Computed values

Within r²SCAN-L, spinel V₂MgO₄ (space group Fd3̄m) (remark: not the ground state) is found to have a density of states within about 0.4 eV of the Fermi energy of 0.544 states/eV per atom, a spin polarization near the Fermi level of 96.38 % and a largest local spin magnetic moment μ_spin of 1.824 Bohr magnetons. Measurements on V2MgO4 (Fd-3m) find an ordered moment of 0.47 μB (for V, the component along c, at a low temperature, by neutron diffraction, on a single crystal). Within HSE06, ordered In₂Si₀.₅Ge₀.₅STe₂ (space group Amm2) is found to have a density of states within about 0.4 eV of the Fermi energy of 0.328 states/eV per atom. AlB2-type manganese diboride (space group P6/mmm) was studied in r²SCAN+rVV10, where its density of states within about 0.4 eV of the Fermi energy equals 0.144 states/eV per atom and its largest local spin magnetic moment μ_spin equals 2.965 Bohr magnetons. Experiment gives it an ordered moment of 2.6 μB (powder, for Mn, neutron diffraction). CoMo₃ (space group Pm3̄n) was studied in HSE06, where its density of states within about 0.4 eV of the Fermi energy equals 0.580 states/eV per atom, its spin polarization near the Fermi level equals -2.54 % and its largest local spin magnetic moment μ_spin equals 2.248 Bohr magnetons. Sn4S3Se3Te2 (space group P3m1) was studied in HISS, where its density of states within about 0.4 eV of the Fermi energy equals 0.144 states/eV per atom. Within OFR2, ordered Ba₀.₅Sr₀.₅Mg₂Ag₃ (space group P6/mmm) ((101̄0) in-plane biaxial strain of +4.5%) is found to have a density of states within about 0.4 eV of the Fermi energy of 0.476 states/eV per atom. Within PBEsol, Pt5Si (space group P-1) is found to have a density of states within about 0.4 eV of the Fermi energy of 0.816 states/eV per atom and a maximum zone-centre vibrational frequency of the computational cell of 379.1 cm-1. Within optB86b-vdW, BaSrMg2Ge2 (space group P4mm) is found to have a density of states within about 0.4 eV of the Fermi energy of 0.157 states/eV per atom. Within HSE06, gamma-molybdenum monocarbide is found to have a density of states within about 0.4 eV of the Fermi energy of 0.158 states/eV per atom. Within r²SCAN+rVV10, Cu₂CdBaO₄ (space group Cmmm) is found to have a density of states within about 0.4 eV of the Fermi energy of 0.352 states/eV per atom. AlAu (space group P-3m1) (2 + 2 superlattice) was studied in r2SCAN, where its density of states within about 0.4 eV of the Fermi energy equals 0.337 states/eV per atom, its direction-averaged Drude plasma frequency equals 7.496 eV, its ω_p (basal plane) equals 8.003 eV, its Drude plasma energy ħω_p along the c axis equals 6.364 eV, its ⟨ρλ⟩ (orientational average) equals 10.08 10⁻¹⁶ Ω m² and its bulk resistivity × MFP, basal plane equals 8.526 10⁻¹⁶ Ω m². Sr2MgAlIn2 (space group P1) was studied in HISS, where its density of states within about 0.4 eV of the Fermi energy equals 0.336 states/eV per atom. Within PBEsol, Pt2CuAl (space group P4/mmm) is found to have a density of states within about 0.4 eV of the Fermi energy of 0.212 states/eV per atom. Pd₄PtTa (space group P2/m) was studied in PBEsol, where its density of states within about 0.4 eV of the Fermi energy equals 0.611 states/eV per atom and its maximum zone-centre vibrational frequency of the computational cell equals 220.8 cm-1. Within vdW-DF3-opt2, Pb₃Ti₈Ge (space group Imm2) is found to have a density of states within about 0.4 eV of the Fermi energy of 1.048 states/eV per atom. Within LDA, ordered Zr₃.₅Ti₀.₅CN (space group Imm2) is found to have a density of states within about 0.4 eV of the Fermi energy of 0.651 states/eV per atom. Within vdW-DF-cx, Sn₂HfSe₆ (space group R3̄) is found to have a density of states within about 0.4 eV of the Fermi energy of 0.320 states/eV per atom. Within r2SCAN, Zn₂AuY₃ (space group P3̄m1) is found to have a density of states within about 0.4 eV of the Fermi energy of 0.658 states/eV per atom, a shear modulus (VRH average) of 34.86 GPa, a Young's modulus (Voigt–Reuss–Hill average) of 90.49 GPa, an elastic stiffness c11 of 125.1 GPa, an elastic stiffness c12 of 52.85 GPa and an elastic stiffness c13 of 46.80 GPa. ordered Cr₂Al₀.₅In₀.₅B₂ (space group C2/m) was studied in r2SCAN, where its density of states within about 0.4 eV of the Fermi energy equals 0.623 states/eV per atom, its maximum zone-centre vibrational frequency of the computational cell equals 895.7 cm-1 and its formation energy referenced to the Cmmm phases of Cr₂AlB₂ and Cr₂InB₂ equals 36.97 meV/atom. Within PBEsol, La₆Sb₃Se₂S (space group C2/m) is found to have a density of states within about 0.4 eV of the Fermi energy of 0.458 states/eV per atom. Within PBEsol+SOC, NiO (space group Fm-3m) (remark: not the ground state) is found to have a density of states within about 0.4 eV of the Fermi energy of 0.858 states/eV per atom, a largest local spin magnetic moment μ_spin of 1.200 Bohr magnetons and a magnitude of the largest atomic orbital magnetic moment of 0.140 Bohr magnetons. In the lab, it shows an ordered moment of 2 μB (for Ni, bulk). Within r²SCAN+rVV10, Co₄Rh (space group I4/m) is found to have a density of states within about 0.4 eV of the Fermi energy of 0.832 states/eV per atom, a spin polarization near the Fermi level of -65.03 % and a largest local spin magnetic moment μ_spin of 2.010 Bohr magnetons. Within LDA, ordered Si₀.₅Ge₀.₅ (space group Iba2) is found to have a density of states within about 0.4 eV of the Fermi energy of 0.189 states/eV per atom, a maximum zone-centre vibrational frequency of the computational cell of 431.6 cm-1 and a ΔE_mix vs. Ia3̄ Si and Ia3̄ Ge of 18.19 meV/atom. Within r2SCAN, Zr8Co3Ni (space group P422) is found to have a density of states within about 0.4 eV of the Fermi energy of 1.093 states/eV per atom, a maximum zone-centre vibrational frequency of the computational cell of 218.8 cm-1 and a formation energy referenced to the I4/mcm phases of Zr₂Co and Zr₂Ni of 5.249 meV/atom. Mo₃TaSe₇Te (space group P3m1) (P = 4.5 GPa) was studied in SCAN+rVV10, where its density of states within about 0.4 eV of the Fermi energy equals 0.228 states/eV per atom. Ba2Sr2Cd4Si3Ge (space group I4mm) (on the lattice of Ba2Sr2Mg4Si3Ge) was studied in r²SCAN+SOC, where its density of states within about 0.4 eV of the Fermi energy equals 0.165 states/eV per atom. Within r²SCAN+SOC, Zr5TaAl3C3 (space group Cm) is found to have a density of states within about 0.4 eV of the Fermi energy of 0.407 states/eV per atom and a formation energy referenced to the R3m phases of Zr₂AlC and Ta₂AlC of -9.546 meV/atom. Within rev-vdW-DF2, ordered YTe₀.₇₅Se₁.₂₅ (space group Fmm2) is found to have a density of states within about 0.4 eV of the Fermi energy of 0.181 states/eV per atom. Sn₂AuNi₂Pd (space group Cmmm) was studied in PBEsol, where its density of states within about 0.4 eV of the Fermi energy equals 0.584 states/eV per atom and its maximum zone-centre vibrational frequency of the computational cell equals 251.1 cm-1. SnHfTa₂Se₈ (space group C2/m) was studied in optB88-vdW, where its density of states within about 0.4 eV of the Fermi energy equals 0.344 states/eV per atom. NbTi₃C (space group Pm3̄m) was studied in PBEsol, where its density of states within about 0.4 eV of the Fermi energy equals 1.042 states/eV per atom and its maximum zone-centre vibrational frequency of the computational cell equals 608.4 cm-1. In₂AlP₃ (space group P6₃22) was studied in LDA, where its density of states within about 0.4 eV of the Fermi energy equals 0.332 states/eV per atom and its maximum zone-centre vibrational frequency of the computational cell equals 301.6 cm-1.